CsGdSiS4 (P212121): theory against experiment

Volume
- lab: 27.00 Å³/atom (diffraction)
- calculated, r²SCAN+rVV10: 26.67 Å³/atom
- calculated, DFT (r2SCAN): 27.56 Å³/atom